First-principles data

[r2SCAN meta-GGA] CsInBr2 (Amm2): energy of formation = -1.36 eV per atom
[r²SCAN+rVV10] InCl (Pnma): density = 4.42 g/cm³, cohesive energy = 2.97 eV/atom [measured: InCl (P213): density = 4180 kg/m³ (298 K), cohesive energy = 2.95 eV per atom]
[HSE06 hybrid DFT] NaScO2 (Fd-3m): volume = 11.5 Å³ per atom [measured: NaScO2 (R-3m): volume = 11.77 Å³/atom (diffraction)]
[rev-vdW-DF2] AgInI2 (I4/mcm): net moment = 0.00 μB per atom